{"formula": "B2 TiRu", "sg": "Pm-3m", "expt.": "formation enthalpy -0.7981 eV/atom (calorimetry)", "xc": "PET-MAD-S 1.6 (machine-learned potential)", "formation energy [eV per atom]": -0.9}
{"formula": "PtCuAlAs", "sg": "Pmn21", "xc": "GGA-PBE", "volume [Å³ per atom]": 16}
{"formula": "Ba2ZrPbO6", "sg": "P4/mmm", "xc": "r²SCAN", "density [g/cm³]": 7.272, "mean distance to the nearest neighbour [Å]": 2.282, "lattice constant a [Å]": 4.250, "lattice constant c [Å]": 8.460, "mean distance from the Zr site to its 4 nearest neighbours [Å]": 2.098}
{"formula": "C15 NbCr2", "sg": "Fd-3m", "case": "-1% equibiaxial strain in (111)", "expt.": "unstrained NbCr2 (Fd-3m): volume 14.13 Å³/atom (diffraction)", "xc": "PET-OMat-S (machine-learned potential)", "volume [Å³ per atom]": 14}